First-principles data

cubic Cs3OI [Pm-3m, cubic]
functional: GGA-PBEsol
average volume per atom: 39.2 Å^3/atom

hexagonal VZrHf2N4 [P-6m2, hexagonal]
functional: HSE
average volume per atom: 10.9 Å^3/atom

CdHgZn2Se4 [P3m1]
functional: PET-OMat-S (machine-learned potential)
average volume per atom: 26.9 Å^3/atom

cubic GaMn [P213, cubic], at 5 GPa
functional: HSE
average volume per atom: 15.0 Å^3/atom

hexagonal Cu2Ti [P6/mmm, hexagonal]
functional: SOGGA11
average volume per atom: 14.3 Å^3/atom

orthorhombic Li3Na3TePo2 [Imm2, orthorhombic]
functional: r²SCAN
average volume per atom: 29.5 Å^3/atom

tetragonal Ag2Cs3Cl2Br3 [I4/mmm, tetragonal]
functional: GGA-PBEsol
average volume per atom: 35.5 Å^3/atom

hexagonal AlPd2Y [P63/mmc, hexagonal]
functional: HSE12
average volume per atom: 18.7 Å^3/atom

trigonal InMgP [P3m1, trigonal]
functional: r²SCAN
average volume per atom: 22.5 Å^3/atom

rhombohedral Pb3Sn2Se2Te3 [R3m, rhombohedral]
functional: GGA-PBEsol
average volume per atom: 30.4 Å^3/atom

TiAu4 [I4/m]
functional: HISS
average volume per atom: 16.8 Å^3/atom

RbZn2AlS4 [I-42m]
functional: PET-MAD-S 1.6+D3(BJ) (machine-learned potential)
average volume per atom: 22.1 Å^3/atom

cubic SnLa3O [Pm-3m, cubic]
functional: WC
average volume per atom: 25.0 Å^3/atom

3R-silver indium oxide, +0.8% biaxial strain in the (11-20) plane
functional: r²SCAN
average volume per atom: 14.9 Å^3/atom
experiment: unstrained AgInO2 (R-3m): volume 14.63 Å³/atom (diffraction)

tetragonal HfGd3O [P-4m2, tetragonal]
functional: HSE
remark: doubtful: the cells may be in different spin or electronic states, so their differences needn't come from the stated change
average volume per atom: 23.8 Å^3/atom

monoclinic VCsI6 [C2/m, monoclinic]
functional: PET-OMat-S (machine-learned potential)
average volume per atom: 46.1 Å^3/atom

monoclinic niobium diphosphide [C2/m, monoclinic]
functional: PET-OMat-S (machine-learned potential)
average volume per atom: 16.3 Å^3/atom

cubic Rh6Hf2C [Fm-3m, cubic]
functional: r²SCAN
average volume per atom: 14.1 Å^3/atom

B2 InPd, -2% biaxial strain in the (111) plane
functional: PET-MAD-S 1.6 (machine-learned potential)
average volume per atom: 17.2 Å^3/atom

monoclinic PbK2SeTe [P21/m, monoclinic]
functional: r²SCAN
average volume per atom: 41.3 Å^3/atom

monoclinic Al2CuHf [C2/m, monoclinic]
functional: GGA-PBEsol
average volume per atom: 15.6 Å^3/atom

Zr8AgAuIn2 [C2/m]
functional: GGA-PBEsol
average volume per atom: 20.8 Å^3/atom

trigonal barium zinc oxysulfide [P3m1, trigonal]
functional: r²SCAN
average volume per atom: 21.4 Å^3/atom
experiment: BaZnOS (Cmcm): volume 19.47 Å³/atom (240 K, diffraction)

tetragonal Ag3PdTi4 [P4/mmm, tetragonal]
functional: r²SCAN
average volume per atom: 16.4 Å^3/atom

wurtsalt ZrZnN2, at 5 GPa
functional: r²SCAN
average volume per atom: 12.0 Å^3/atom

trigonal ThNa2As2 [P-3m1, trigonal], -1.2% biaxial strain in the (11-20) plane
functional: LC-ωPBE
average volume per atom: 25.3 Å^3/atom

monoclinic InCd2AgSe4 [Cm, monoclinic]
functional: r²SCAN
average volume per atom: 28.5 Å^3/atom

hexagonal CuAuBa [P-6m2, hexagonal]
functional: vdW-DF2
average volume per atom: 29.6 Å^3/atom

monoclinic BiSbTe3 [C2/m, monoclinic]
functional: r²SCAN+D3(BJ)
average volume per atom: 34.5 Å^3/atom

tetragonal Ga3P2Sb [I-4m2, tetragonal], at 3 GPa
functional: DFT-LDA
average volume per atom: 21.6 Å^3/atom

cubic KRbCsSb [F-43m, cubic]
functional: r²SCAN
average volume per atom: 42.5 Å^3/atom

tetragonal BiZn2Ba2SbF2 [P4mm, tetragonal]
functional: HSE
average volume per atom: 24.9 Å^3/atom